Computed values

r²SCAN, for the best-conducting or the mean polarisation predicts that C6 Ca2 Y1 (No. 71) has a photon energy at which the interband ε2 reaches 1 for the best-conducting or the mean polarization of 3.30 eV and an energy of the lowest-lying plasmon mode for the most conducting or the mean polarization of 2.07 eV.

r2SCAN predicts that KSnF3 (Pnma) has a volume of 19.1 Å3/atom. Experimentally, KSnF3 (P-1) has a volume of 19.00 Å³/atom (293 K, diffraction).